DFT results

1. trigonal Mg₂O₃Zn (space group P3̄m1, No. 164), (0001) biaxial strain, ε = +1%: PET-OMat-S (machine-learned potential) (remark: without LO-TO splitting) maximum zone-center phonon frequency (no LO-TO splitting) 585 1/cm
2. BiAlAsSb (space group R3m): MACE-MPA-0 (machine-learned potential) (remark: without LO-TO splitting) maximum zone-center phonon frequency (no LO-TO splitting) 184 1/cm
3. tetragonal HfO₄W (space group P4/mmm, No. 123): PET-OMat-S (machine-learned potential) (remark: without LO-TO splitting) maximum zone-center phonon frequency (no LO-TO splitting) 650 1/cm
4. monoclinic GeN₈Si₅ (space group Pm, No. 6): GGA-PBEsol (remark: without LO-TO splitting) maximum zone-center phonon frequency (no LO-TO splitting) 1032 1/cm
5. CaMgCl4 (space group C2/m), +2% uniaxial strain along [010], other dimensions held: PBE+D3(BJ) (remark: without LO-TO splitting) maximum zone-center phonon frequency (no LO-TO splitting) 312 1/cm
6. Ga3P2As (space group Imm2): r²SCAN+D3(BJ)-ATM (remark: without LO-TO splitting) maximum zone-center phonon frequency (no LO-TO splitting) 381 1/cm
7. In5P3As2 (space group Cm): PET-OMAD-S (machine-learned potential) (remark: without LO-TO splitting) maximum zone-center phonon frequency (no LO-TO splitting) 322 1/cm
8. Cu2ScAlO4 (space group P2/m): GGA-PBE (remark: without LO-TO splitting) maximum zone-center phonon frequency (no LO-TO splitting) 693 1/cm
9. 2H-silicon carbide, biaxially strained by +1.5% in the (101̄0) plane, cell otherwise fixed: GGA-PBEsol (remark: without LO-TO splitting) maximum zone-center phonon frequency (no LO-TO splitting) 793 1/cm; vs experiment: unstrained SiC (3C (zinc blende), F-43m): highest zone-centre phonon = 797.5 cm⁻¹ (292 K, FTIR reflectance)
10. orthorhombic AgCuMg (space group Imma, No. 74): PET-OMAD-S (machine-learned potential) (remark: without LO-TO splitting) maximum zone-center phonon frequency (no LO-TO splitting) 285 1/cm
11. BN (space group Fmm2), +4.5% biaxial strain in the (010) plane, other dimensions held: rev-vdW-DF2 (remark: without LO-TO splitting) maximum zone-center phonon frequency (no LO-TO splitting) 1111 1/cm; vs experiment: unstrained BN (hexagonal, AA' stacking, P63/mmc): highest zone-centre phonon = 1367 cm⁻¹ (infrared spectroscopy)
12. rhombohedral BiF₄K (space group R3̄m, No. 166): r²SCAN (remark: without LO-TO splitting) maximum zone-center phonon frequency (no LO-TO splitting) 429 1/cm
13. tetragonal CdS₂Zn (space group P4̄m2, No. 115): rev-vdW-DF2 (remark: without LO-TO splitting) maximum zone-center phonon frequency (no LO-TO splitting) 297 1/cm
14. tetragonal As₂In₃P (space group I4̄m2, No. 119): GGA-PBE (remark: without LO-TO splitting) maximum zone-center phonon frequency (no LO-TO splitting) 285 1/cm
15. InGa2As2Sb (space group P3m1): PET-OMat-S (machine-learned potential) (remark: without LO-TO splitting) maximum zone-center phonon frequency (no LO-TO splitting) 233 1/cm
16. LaLuAl2O6 (space group R32): SevenNet-l3i5 (machine-learned potential) (remark: without LO-TO splitting) maximum zone-center phonon frequency (no LO-TO splitting) 725 1/cm
17. WSSe, sheet, +3% biaxial strain in its plane: MACE-MPA-0 (machine-learned potential) (remark: without LO-TO splitting) maximum zone-center phonon frequency (no LO-TO splitting) 382 1/cm
18. orthorhombic titanium monosilicide (space group Cmmm, No. 65): GGA-PBE (remark: without LO-TO splitting) maximum zone-center phonon frequency (no LO-TO splitting) 353 1/cm
19. BiSBr, sheet, +0.75% biaxial strain in its plane: GGA-PBEsol (remark: without LO-TO splitting) maximum zone-center phonon frequency (no LO-TO splitting) 236 1/cm
20. orthorhombic NbP₂Ta (space group Imm2, No. 44), (010) biaxial strain, ε = +0.5%: LDA (remark: without LO-TO splitting) maximum zone-center phonon frequency (no LO-TO splitting) 401 1/cm
21. orthorhombic Cl₂N₂TiZr (space group Pmm2, No. 25): SevenNet-0+D3(BJ) (machine-learned potential) (remark: without LO-TO splitting) maximum zone-center phonon frequency (no LO-TO splitting) 590 1/cm
22. orthorhombic AsPSnZn (space group Pmm2, No. 25): rev-vdW-DF2 (remark: without LO-TO splitting) maximum zone-center phonon frequency (no LO-TO splitting) 301 1/cm
23. InAgAu2Sn2 (space group Immm): GGA-PBEsol (remark: without LO-TO splitting) maximum zone-center phonon frequency (no LO-TO splitting) 144 1/cm
24. monoclinic BrHLi₆S₂ (space group C2, No. 5): PET-OMat-S+D3(BJ) (machine-learned potential) (remark: without LO-TO splitting) maximum zone-center phonon frequency (no LO-TO splitting) 1184 1/cm
25. rhombohedral Al₂AsSb (space group R3m, No. 160), biaxially strained by +1.6% in the (0001) plane, cell otherwise fixed: PET-OMat-S+D3(BJ) (machine-learned potential) (remark: without LO-TO splitting) maximum zone-center phonon frequency (no LO-TO splitting) 352 1/cm
26. Ba2ZrTiO6 (space group Amm2), -1% biaxial strain in the (100) plane: PET-MAD-S 1.6+D3(BJ) (machine-learned potential) (remark: without LO-TO splitting) maximum zone-center phonon frequency (no LO-TO splitting) 690 1/cm
27. tetragonal BCu₂GaS₄ (space group I4̄, No. 82): PET-MAD-S 1.6 (machine-learned potential) (remark: without LO-TO splitting) maximum zone-center phonon frequency (no LO-TO splitting) 571 1/cm
28. SbScSe₂Te, 2D sheet, strained +2% along both in-plane axes: MACE-MPA-0 (machine-learned potential) (remark: without LO-TO splitting) maximum zone-center phonon frequency (no LO-TO splitting) 256 1/cm
29. α-tin monoxide (space group P4/nmm, No. 129): PBE+D3 (remark: without LO-TO splitting) maximum zone-center phonon frequency (no LO-TO splitting) 445 1/cm
30. cubic Ge₇Si (space group P4̄3m, No. 215), (111) biaxial strain, ε = +1.6%: LDA (remark: without LO-TO splitting) maximum zone-center phonon frequency (no LO-TO splitting) 383 1/cm
31. wurtzite gallium nitride (space group P6₃mc, No. 186), uniaxial strain ∥ [11̄00]: -2%: GGA-PBEsol (remark: without LO-TO splitting) maximum zone-center phonon frequency (no LO-TO splitting) 683 1/cm; vs experiment: unstrained GaN (P63mc): highest zone-centre phonon = 692 cm⁻¹ (300 K, inelastic x-ray scattering)
32. monoclinic CdPb₂Te₃ (space group C2, No. 5): PET-OMat-S (machine-learned potential) (remark: without LO-TO splitting) maximum zone-center phonon frequency (no LO-TO splitting) 131 1/cm